We ran SevenNet-0 (machine-learned potential) on Ca1 Mg1 O6 Ti2 (Imm2) (remark: without LO-TO splitting) and found that its highest-frequency Γ mode without LO–TO splitting is 770 cm⁻¹.
When Al2B2N3Sb (Amm2) is calculated with MACE-MPA-0 (machine-learned potential) (remark: doubtful: it relaxed to a cell whose proportions differ from the given one's by over 8%; without LO-TO splitting), the highest-frequency Γ mode without LO–TO splitting is 1105 cm⁻¹.
We ran MACE-MPA-0 (machine-learned potential) on S4 Sn1 V1 (Cmmm) (remark: without LO-TO splitting) and found that its highest-frequency Γ mode without LO–TO splitting is 338 cm⁻¹.
In experiments on BaO (Fm-3m), the highest zone-centre phonon is 146 cm⁻¹ (infrared TO mode). We ran DFT-r2SCAN on rock salt BaO (Fm3̄m) (remark: without LO-TO splitting) and found that its highest-frequency Γ mode without LO–TO splitting is 114 cm⁻¹.
We ran GFN1-xTB (tight binding) on a sheet of Se2 Ti1 (-1.5% in-plane biaxial strain) (remark: without LO-TO splitting) and found that its highest-frequency Γ mode without LO–TO splitting is 259 cm⁻¹.
When Sn2LaNbO6 (P4/mmm) is calculated with MACE-MPA-0 (machine-learned potential) (remark: without LO-TO splitting), the highest-frequency Γ mode without LO–TO splitting is 774 cm⁻¹.
When Ge1 Si5 (P2/m) (under 3 GPa pressure) is calculated with DFT-r2SCAN (remark: without LO-TO splitting), the highest-frequency Γ mode without LO–TO splitting is 528 cm⁻¹.
We ran Stillinger-Weber (force field) on Cd2 S1 Se1 (R3m) (biaxially strained by -3% in the (0001) plane, cell otherwise fixed) (remark: without LO-TO splitting) and found that its highest-frequency Γ mode without LO–TO splitting is 381 cm⁻¹.
When Al1 Ba2 Nb1 O6 (Fm3̄m) is calculated with RPBE (remark: without LO-TO splitting), the highest-frequency Γ mode without LO–TO splitting is 714 cm⁻¹.
As measured, Si0.5Ge0.5 (diamond-type random alloy, Fd-3m) has a highest zone-centre phonon of 490 cm⁻¹ (film, 300 K, Raman scattering). When Ge1 Si1 (P6₃/mmc) (+1.2% [112̄0] uniaxial strain) is calculated with GFN1-xTB (tight binding) (remark: without LO-TO splitting), the highest-frequency Γ mode without LO–TO splitting is 388 cm⁻¹.
In experiments on O4 Ta1 Y1 (M fergusonite (monoclinic)), the highest zone-centre phonon is 825 cm⁻¹ (Raman-active modes only, Raman spectroscopy). We ran MACE-MPA-0 (machine-learned potential) on O4 Ta1 Y1 (Pbcn) (remark: without LO-TO splitting) and found that its highest-frequency Γ mode without LO–TO splitting is 813 cm⁻¹.
Experiment gives CaF2 (Fm-3m) a highest zone-centre phonon of 320 cm⁻¹ (fluorite, Raman spectroscopy). When cubic CaF₂ is calculated with SevenNet-0+D3(BJ) (machine-learned potential) (remark: without LO-TO splitting), the highest-frequency Γ mode without LO–TO splitting is 301 cm⁻¹.
When Sc2 Se1 Te2 (R3m) is calculated with DFT (LDA) (remark: without LO-TO splitting), the highest-frequency Γ mode without LO–TO splitting is 267 cm⁻¹.
When Ge4 Si3 Sn1 (P4̄3m) is calculated with GFN1-xTB (tight binding) (remark: without LO-TO splitting), the highest-frequency Γ mode without LO–TO splitting is 334 cm⁻¹.
We ran PET-OMAD-S+D3(BJ) (machine-learned potential) on Si5C4Ge (I-4) (remark: without LO-TO splitting) and found that its highest-frequency Γ mode without LO–TO splitting is 782 cm⁻¹.
When Cu1 O1 S1 Sb1 (R3m) is calculated with DFT-PBE (remark: without LO-TO splitting), the highest-frequency Γ mode without LO–TO splitting is 304 cm⁻¹.
We ran MACE-MPA-0 (machine-learned potential) on Ba2Sc4ZrTiO12 (Pm) (remark: without LO-TO splitting) and found that its highest-frequency Γ mode without LO–TO splitting is 657 cm⁻¹.
We ran MACE-MPA-0 (machine-learned potential) on Cd1 Pb3 S2 Te2 (P4/mmm) (remark: without LO-TO splitting) and found that its highest-frequency Γ mode without LO–TO splitting is 162 cm⁻¹.
In the lab, unstrained Ge (diamond, Fd-3m) shows a highest zone-centre phonon of 300.7 cm⁻¹ (single crystal, 298 K, Raman scattering). When 4H-Ge ([11̄00]–[0001] shear strain: +3.38%) is calculated with DFT (LDA) (remark: without LO-TO splitting), the highest-frequency Γ mode without LO–TO splitting is 296 cm⁻¹.
We ran PET-OMAD-S+D3(BJ) (machine-learned potential) on In2SeS (R3m) (+1.5% biaxial strain in the (0001) plane) (remark: without LO-TO splitting) and found that its highest-frequency Γ mode without LO–TO splitting is 259 cm⁻¹.
When C2 Ge4 Si5 Ta1 (Pm) is calculated with PET-MAD-S 1.6 (machine-learned potential) (remark: without LO-TO splitting), the highest-frequency Γ mode without LO–TO splitting is 901 cm⁻¹.
We ran DFT-PBE on C7 Si1 (P4̄3m) (biaxially strained by +0.8% in the (001) plane) (remark: without LO-TO splitting) and found that its highest-frequency Γ mode without LO–TO splitting is 1199 cm⁻¹.
Experiment gives S1 Se1 W1 (Janus 2H-type monolayer, P3m1) a highest zone-centre phonon of 420 cm⁻¹ (monolayer, 298 K, Raman). We ran PBE+D3(BJ) on S1 Se1 W1 (P6̄m2) (remark: without LO-TO splitting) and found that its highest-frequency Γ mode without LO–TO splitting is 424 cm⁻¹.
We ran MACE-MPA-0 (machine-learned potential) on PdTe2 (Pa-3) (at 4 GPa) (remark: without LO-TO splitting) and found that its highest-frequency Γ mode without LO–TO splitting is 163 cm⁻¹.